First-principles data

| crystal | space group | system | functional | remark | result | experimental value |
|---|---|---|---|---|---|---|
| CaSiN2 | P212121 | - | DFT (r2SCAN) | - | crystallographic density Dx 3.24 g/cm^3; signed distance to the hull of all other phases (positive above) -68 meV per atom; crystal binding energy relative to isolated atoms 5.53 eV per atom | - |
| Cu2MgO4 | I41/amd | - | r2SCAN+U | - | atomic volume 11 Å3/atom | - |
| magnesia | P63/mmc | - | DFT (r2SCAN) | - | compression modulus 166 GPa | MgO (rock salt, Fm-3m): bulk modulus = 162.8 GPa (single crystal, 300 K, Brillouin light scattering with XRD) |
| Ti7Ba2O10 | I4/mmm | - | DFT (r2SCAN) | the magnetic order is undecided | magnetic moment per atom 0.1 Bohr magnetons per atom | - |
| cubic perovskite AgMgF3 | Pm-3m | - | hybrid DFT (HSE06) | - | calculated min. direct gap 4.93 eV | - |
| GaSr2 | Pnma | - | DFT (r2SCAN) | - | atomic volume 36 Å3/atom | - |
| Al3Zn2CuO8 | R-3m | - | DFT (r2SCAN) | - | compression modulus 205 GPa | - |
| TaAlZnO5 | Cc | - | DFT (r2SCAN) | - | crystallographic density Dx 7.12 g/cm^3; signed distance to the hull of all other phases (positive above) 66 meV per atom; crystal binding energy relative to isolated atoms 6.18 eV per atom | - |
| Sr3B8O13F4 | Cm | - | DFT (r2SCAN) | - | crystallographic density Dx 4.06 g/cm^3; signed distance to the hull of all other phases (positive above) 6 meV per atom; crystal binding energy relative to isolated atoms 6.44 eV per atom | - |
| Mo11Ta12CuO48 | Fmm2 | - | r2SCAN+U | - | atomic volume 12 Å3/atom | - |
| Hf12Si13 | P2/m | - | DFT (r2SCAN) | - | shear modulus 95 GPa; E-modulus 236 GPa | - |
| (0001)-oriented ZnGeB2O6 surface | R-3 | - | DFT (r2SCAN) | - | surface energy γ 1.0 J m-2 | - |
| Au2Pt2Pd | Pmmn | - | DFT (r2SCAN) | - | calculated VBM–CBM gap 0.0 eV | - |
| SnGe25Si14 | P-4 | - | DFT (r2SCAN) | - | electronic dielectric permittivity εel (r2SCAN meta-GGA) 14.13 | - |
| Bi2Pb2O4Te | I4/mmm | - | r2SCAN+rVV10 | - | magnetic moment per atom 0.0 Bohr magnetons per atom | - |
| C14 MgCo2 | P63/mmc | (11-20) surface | DFT (r2SCAN) | - | WF 4.0 eV | - |
| Ta8Pt2C7 | P-3m1 | (0001) surface | DFT-PBEsol | - | WF 4.6 eV | - |
| Pt2RhP6 | Pbca | - | DFT (r2SCAN) | - | magnetic moment per atom 0.0 Bohr magnetons per atom | - |
| (001)-oriented TiBa2S4 surface | Pnma | slab: large | the study of adsorption in HSE06+D4 (starting from r2SCAN's structures) | - | ΔE_ads of H (HSE06-D4) 0.75 eV | - |
| (0001)-oriented In2Ta3C2 surface | P63/mmc | - | DFT (r2SCAN) | - | surface energy γ 1.1 J m-2 | - |
| SnGe2Si | I-42d | - | hybrid DFT (HSE06) | - | calculated min. direct gap 1.04 eV; calculated E_gap with SO coupling 0.86 eV | - |
| (11-1)-oriented V3Ta2S8 surface | C2/m | - | DFT (r2SCAN) | - | H2 adsorption energy ΔE_ads in the molecular state from r2SCAN -0.21 eV | - |
| (510)-oriented Al3CuPN5 surface | C2221 | - | r2SCAN+rVV10 | - | surface energy γ 2.7 J m-2 | - |
| Cu2Nb2GeSi | P4mm | - | DFT (r2SCAN) | - | compression modulus 186 GPa | - |